Calculations on Au3Pd [#59] (keeping the Au3In lattice) with PBEsol yield a calculated E_gap of 0.0 eV. Calculations on Mg4CdZnO6 [#164] with PBE+U yield a calculated E_gap of 2.4 eV. Measurements on unstrained GaSb (phase not stated) find a band gap of 0.7 eV (single crystal, 298 K, E0 transition, optical measurement). With LDA, we obtain for gallium antimonide (GaSb) [#119] (-1.5% uniaxial deformation along [110]) a calculated E_gap of 0.0 eV. Calculations on MgZnGe2O6 [R3] (+4.5% biaxial strain in the (0001) plane) with PBEsol yield a calculated E_gap of 2.1 eV. With PBEsol, we obtain for GaAlAs2 [#8] (+1.6% biaxial strain in (100), no Poisson relaxation) a calculated E_gap of 0.8 eV. With PBE+rVV10L, we obtain for InGaS2 [#187] (+1% isotropic strain within the (0001) plane) a calculated E_gap of 0.8 eV. Calculations on RbFeCl3 [#194] (+2% biaxial strain in (0001), no Poisson relaxation) with LDA yield a calculated E_gap of 0.0 eV. Experiment gives BaMn2As2 (I4/mmm) a band gap of 0.86 eV (single crystal, infrared transmission). Calculations on barium manganese arsenide (BaMn2As2) [#139] with r2SCAN yield a calculated E_gap of 0.3 eV. Calculations on Ca2Si2AsP2Br3 [#8] with PBEsol yield a calculated E_gap of 0.0 eV. Calculations on gallium bismuthide (GaBi) [#216] (keeping the GaSb lattice) with HSE06 yield a calculated E_gap of 0.0 eV. With vdW-DF-cx, we obtain for a sheet of GeSb2Se4 (remark: doubtful: the gap is so narrow that the bands may be crossed or inverted) a calculated E_gap of 0.1 eV. Calculations on Zn6GaSb [#187] with PBE yield a calculated E_gap of 0.0 eV. Experimentally, CdSnAs2 (I-42d) has a band gap of 0.26 eV. Calculations on CdSnAs2 [R3m] with PBEsol yield a calculated E_gap of 0.0 eV. Calculations on lithium hydroxide (LiOH) [#129] (+2% biaxial strain in (001), no Poisson relaxation) with r²SCAN+D4 yield a calculated E_gap of 4.8 eV. In experiments on ZrO2 (P42/nmc), the band gap is 5.8 eV (tetragonal). Calculations on ZrO2 [P42/nmc] with WC yield a calculated E_gap of 4.0 eV. As measured, ZnMgO2 (alloy, P63mc) has a band gap of 4.5 eV (film). With r2SCAN, we obtain for ZnMgO2 [#129] (keeping the SnMgO2 lattice) a calculated E_gap of 1.0 eV. When unstrained BaZrO3 (perovskite, Pm-3m) is measured, the band gap is 5.0 eV (powder, optical spectroscopy). With GW (G₀W₀@PBE), we obtain for cubic barium zirconate (-1.2% isotropic strain within the (110) plane) a calculated E_gap of 4.6 eV. When unstrained CaF2 (Fm-3m) is measured, the optical gap is 11.11 eV (single crystal, synchrotron normal-incidence reflectance). Calculations on fluorite calcium fluoride (-1% isotropic strain within the (001) plane) with HSE06@PBE yield a calculated E_gap of 9.2 eV. As measured, unstrained SrSi2 (P4132) has a band gap of 0.04 eV (infrared optical conductivity). Calculations on beta-SrSi2 [I41/amd] (-2.4% uniaxial strain along [001]) with MS2 yield a calculated E_gap of 0.0 eV. With HSE06@PBE, we obtain for WMoO6 [P4mm] (at 9 GPa) a calculated E_gap of 1.8 eV. Calculations on WMo3S8 [#44] with r²SCAN+rVV10 yield a calculated E_gap of 1.0 eV. With WC, we obtain for AuPdIn8 [#21] a calculated E_gap of 0.0 eV. With HSE06+D3(BJ), we obtain for Si3As4 [#220] a calculated E_gap of 0.0 eV. Calculations on HgPdSi2 [#63] with optB88-vdW yield a calculated E_gap of 0.0 eV.